{"compound": "GaAl₂BN₄", "space_group": "#82", "system": "at 3 GPa", "method": "TM", "volume per atom [Å³/atom]": 9.3}
{"compound": "YMoSi", "space_group": "#129", "method": "PBEsol", "volume per atom [Å³/atom]": 18.9}
{"compound": "SrAl2P2", "space_group": "R-3m", "method": "HSE06", "volume per atom [Å³/atom]": 22.7}
{"compound": "Cs₂SeI₄", "space_group": "#139", "system": "-2.4% biaxial strain in the (001) plane", "method": "optB88-vdW", "volume per atom [Å³/atom]": 49.9}
{"compound": "Sb₄GaPAs₄", "space_group": "#160", "method": "PBEsol", "volume per atom [Å³/atom]": 29.8}
{"compound": "CsKZrF6", "space_group": "P312", "system": "-3% biaxial strain in the (10-10) plane", "method": "LDA", "volume per atom [Å³/atom]": 20.5}
{"compound": "Zn₂P₂Se₅S", "space_group": "#1", "method": "rVV10", "volume per atom [Å³/atom]": 23.1}
{"compound": "B₄PAs₂Sb", "space_group": "#25", "system": "-0.5% biaxial strain in the (100) plane", "method": "GFN1-xTB (tight binding)", "volume per atom [Å³/atom]": 13.5}
{"compound": "Rb₂AuBr", "space_group": "#166", "method": "TPSS", "volume per atom [Å³/atom]": 45.1}
{"compound": "La₂YC₃O₉F₃", "space_group": "#38", "method": "LDA", "volume per atom [Å³/atom]": 11.4}
{"compound": "CeOBr", "space_group": "P4/nmm", "method": "MACE-MPA-0 (machine-learned potential)", "volume per atom [Å³/atom]": 20.8}
{"compound": "BeGeN2", "space_group": "I-42d", "system": "+0.8% biaxial strain in the (100) plane", "method": "PBEsol", "volume per atom [Å³/atom]": 9.4}
{"compound": "Ta₃WAs₄", "space_group": "#5", "method": "r2SCAN", "volume per atom [Å³/atom]": 17.0}
{"compound": "ilmenite cadmium metastannate", "system": "+1.2% biaxial strain in the (10-10) plane", "method": "PET-MAD-S 1.6 (machine-learned potential)", "volume per atom [Å³/atom]": 13.2}
{"compound": "Sn₃S₅Te", "space_group": "#156", "method": "rVV10", "volume per atom [Å³/atom]": 25.1}
{"compound": "Nb₄B₂SnTe", "space_group": "#187", "method": "SOGGA", "volume per atom [Å³/atom]": 16.0}
{"compound": "polonium dioxide (PoO₂)", "space_group": "#225", "system": "+3% biaxial strain in the (001) plane", "lab value": "unstrained PoO2 (Fm-3m): volume = 15.33 Å³/atom (diffraction)", "method": "PBEsol", "volume per atom [Å³/atom]": 14.1}
{"compound": "ZnAlBS₄", "space_group": "#82", "method": "SevenNet-0 (machine-learned potential)", "volume per atom [Å³/atom]": 19.2}
{"compound": "Sc2TeS", "space_group": "R3m", "system": "+1% biaxial strain in the (11-20) plane", "method": "PBEsol", "volume per atom [Å³/atom]": 20.5}
{"compound": "Sr₃Ti₂PbO₉", "space_group": "#164", "method": "HSE06", "volume per atom [Å³/atom]": 12.8}
{"compound": "MgGeN2", "space_group": "I-42d", "method": "PET-OMat-S (machine-learned potential)", "volume per atom [Å³/atom]": 12.1}
{"compound": "SnPbSeTe", "space_group": "#25", "method": "PBEsol", "volume per atom [Å³/atom]": 30.6}
{"compound": "BaMgO2", "space_group": "P4/nmm", "system": "at 8 GPa", "method": "HSE06", "volume per atom [Å³/atom]": 14.0}
{"compound": "SnSiO₄", "space_group": "#82", "method": "HSE06", "volume per atom [Å³/atom]": 18.4}